DFT results

Measurements on Cs2SnI6 (Fm-3m) find an ionisation energy of 5.94 eV (powder, 300 K, UPS). According to GGA-PBEsol, a (111)-oriented Cs2SnI6 double perovskite surface (7.0 Å slab) has an ionization potential of 5.80 eV.

According to PET-MAD-S 1.6 (machine-learned potential), HfZrCN (space group #156) has a shear modulus (Hill average) of 141.2 GPa, a Young's modulus (Hill average) of 349.5 GPa, an elastic constant C11 of 440.4 GPa, an elastic constant C12 of 114.8 GPa, an elastic constant C13 of 96.07 GPa and an elastic constant C33 of 502.7 GPa.